{"compound": "Mn3Fe3GaBi", "space_group": "P-6m2", "method": "PET-OMat-S (machine-learned potential)", "remark": "without LO-TO splitting", "highest optical phonon frequency at Γ [cm-1]": 254}
{"compound": "wurtzite AlAs", "space_group": "P63mc", "method": "GGA-PBE", "remark": "without LO-TO splitting", "highest optical phonon frequency at Γ [cm-1]": 349, "experiment": "AlAs (zinc blende, F-43m): highest zone-centre phonon 363 cm⁻¹ (Raman)"}
{"compound": "Li₃Au", "space_group": "Fm-3m", "method": "SCAN", "remark": "doubtful; without LO-TO splitting", "highest optical phonon frequency at Γ [cm-1]": 399}
{"compound": "TaW2", "space_group": "Fmmm", "system": "+1.5% biaxial strain in the (001) plane", "method": "SevenNet-0 (machine-learned potential)", "remark": "without LO-TO splitting", "highest optical phonon frequency at Γ [cm-1]": 177}
{"compound": "ZrGeSiO₆", "space_group": "P2", "method": "rigid-ion Morse (force field)", "remark": "without LO-TO splitting", "highest optical phonon frequency at Γ [cm-1]": 1073}
{"compound": "CaY", "space_group": "Pm-3m", "system": "under uniaxial strain of -3% in the [110] direction", "method": "r²SCAN", "remark": "without LO-TO splitting", "highest optical phonon frequency at Γ [cm-1]": 181}
{"compound": "Ti₄ZrN₅", "space_group": "Immm", "method": "PET-MAD-S 1.6 (machine-learned potential)", "remark": "without LO-TO splitting", "highest optical phonon frequency at Γ [cm-1]": 586}
{"compound": "rock-salt InAs", "space_group": "Fm-3m", "method": "GGA-PBEsol", "remark": "without LO-TO splitting", "highest optical phonon frequency at Γ [cm-1]": 124, "experiment": "InAs (F-43m): highest zone-centre phonon 214.8 cm⁻¹"}
{"compound": "Mg₂SSe", "space_group": "P4/mmm", "system": "under uniaxial strain of -0.75% in the [110] direction", "method": "r²SCAN", "remark": "without LO-TO splitting", "highest optical phonon frequency at Γ [cm-1]": 258}
{"compound": "CuAu-I-type Ga₂SbAs", "method": "MACE-MPA-0 (machine-learned potential)", "remark": "without LO-TO splitting", "highest optical phonon frequency at Γ [cm-1]": 226}
{"compound": "CuPt-ordered InGaP₂", "space_group": "R3m", "system": "biaxially strained by +1.5% in the (0001) plane", "method": "GGA-PBE", "remark": "without LO-TO splitting", "highest optical phonon frequency at Γ [cm-1]": 333, "experiment": "unstrained InGaP2 (alloy, F-43m): highest zone-centre phonon 372 cm⁻¹ (infrared transmission)"}
{"compound": "WMoS₂Se₂", "space_group": "P3m1", "system": "biaxially strained by -2% in the (0001) plane", "method": "GFN1-xTB (tight binding)", "remark": "without LO-TO splitting", "highest optical phonon frequency at Γ [cm-1]": 429}
{"compound": "B1 TiC", "system": "at p = 6 GPa", "method": "MEAM (force field)", "remark": "without LO-TO splitting", "highest optical phonon frequency at Γ [cm-1]": 690}
{"compound": "LaCo₂Si", "space_group": "R-3m", "method": "PET-OMat-S (machine-learned potential)", "remark": "without LO-TO splitting", "highest optical phonon frequency at Γ [cm-1]": 371}
{"compound": "NiCuZn₂", "space_group": "Pmmm", "system": "biaxially strained by +1.2% in the (010) plane", "method": "PET-OMat-S (machine-learned potential)", "remark": "without LO-TO splitting", "highest optical phonon frequency at Γ [cm-1]": 231}
{"compound": "GaAl₂Sb₃", "space_group": "P3m1", "method": "PET-MAD-S 1.6 (machine-learned potential)", "remark": "without LO-TO splitting", "highest optical phonon frequency at Γ [cm-1]": 323}